* MgBe3Te4 (P21): r2SCAN+rVV10 volume 25.0 A^3/atom
* Nb19Ge5 (P2/m), (011) surface: DFT-r2SCAN specific surface energy 2.20 J/m2
* LaCr3O6 (Cmcm): r2SCAN+U net magnetization 0.00 μB/atom
* LaCeAl2O6 (R32): DFT-r2SCAN volume 10.8 A^3/atom
* Mn2NiGa2B2 (P2/m): DFT-r2SCAN net magnetization 0.00 μB/atom
* WO3 (P63cm): DFT-HSE06 ΔHf -2.11 eV atom⁻¹; vs measured: WO3 (P21/c): formation enthalpy -842.9 kJ/mol, or -2.184 eV/atom
* PbHf3O8 (Immm): DFT-HSE06 ΔHf -2.87 eV atom⁻¹
* LiMg2Nb3B12 (P6/mmm): DFT-r2SCAN ΔHf -0.53 eV atom⁻¹
* GaSe (Pnnm): r2SCAN+rVV10 shear elastic modulus 18 GPa, Young's modulus of elasticity 44 GPa
* CuHgZnInTe4 (I-4), temperature: 900, bands: hse06, carriers: holes, doping: 19: strained cells' stresses (r2SCAN) longitudinal elastic constant cl (input to AMSET) 74 GPa
* CaLaTi2O5N (Pc): DFT-r2SCAN volume 11.8 A^3/atom
* rhombohedral GeTe, temperature: 600, bands: hse06, carriers: electrons, doping: 19: phonons at Γ and the response to a field (r2SCAN+rVV10) static permittivity entered in the AMSET transport calculation 81.4, effective polar optical phonon energy 20 meV